Computed values

| compound | symmetry | case | experiment | method | result |
|---|---|---|---|---|---|
| S | P3121 | - | S (Fddd): Young's modulus 19.4 GPa; S (orthorhombic, Fddd): shear modulus 5.3 GPa (single crystal, 298 K, isotropic average) | r²SCAN | Hill shear modulus 6.65 GPa; Young's modulus (Voigt–Reuss–Hill average) 16.91 GPa; elastic tensor component C11 8.61 GPa; elastic tensor component C12 3.33 GPa; elastic tensor component C13 6.25 GPa |
| Pb2MgBr6 | P-3m1 | - | - | PW91 | calculated band gap Eg 2.66 eV |
| LiCa₂LaTi₄O₁₂ | I4/mmm | - | - | SevenNet-l3i5 (machine-learned potential) | min. optical phonon freq. at Γ (imag. as negative) -186.2 cm⁻¹ |
| Ta₄NbTiC₄ | C2/m | - | - | PET-OMat-S (machine-learned potential) | min. optical phonon freq. at Γ (imag. as negative) 91.96 cm⁻¹ |
| CdSc₂Si₂O₈ | P3̄c1 | - | - | MACE-MPA-0 (machine-learned potential) | elastic tensor component C44 19.15 GPa; polycrystalline Poisson's ratio ν (Hill average) 0.375; polycrystalline longitudinal sound velocity 5.824 km s⁻¹; S-wave velocity of the polycrystalline material 2.603 km s⁻¹; θD^el 357.1 K |
| hafnium(IV) silicate (HfSiO₄) | P2₁/c | - | HfSiO4 (I41/amd): volume 10.73 Å³/atom (diffraction) | MACE-MPA-0 (machine-learned potential) | cell volume per atom 10.1 A^3/atom |
| EuRhPdAl₉ | P6̄m2 | - | - | SevenNet-l3i5 (machine-learned potential) | cell volume per atom 18.8 A^3/atom |
| TiNbPt₄Al₂ | P4/mmm | - | - | GGA-PBE | formation enthalpy -0.78 eV/atom |
| ScAl₃O₆ | R3 | -0.5% (0001) biaxial strain | - | rigid-ion Morse (force field) | ΔE vs. the undeformed cell 0.772 meV/atom; half-trace of the in-plane stress tensor (compression negative) -2.688 GPa |
| In2Al4NSb5 | P3m1 | at 1.5 GPa | - | DFT-LDA | near-Fermi-level density of states (DOS, window half-width ≈ 0.4 eV) 0.141 states/eV per atom |
| TiCrC₂ | R3̄m | +1.6% (0001) biaxial strain | - | GGA-PBE | near-Fermi-level density of states (DOS, window half-width ≈ 0.2 eV) 0.552 states/eV per atom; ⟨vF⟩ 2.673 10⁵ m/s |
| ditantalum pentoxide (Ta₂O₅) | Cmmm | -1.6% (001) biaxial strain | unstrained Ta2O5 (phase not stated): band gap 4.2 eV (300 K) | GGA-PBEsol | calculated band gap Eg 2.19 eV |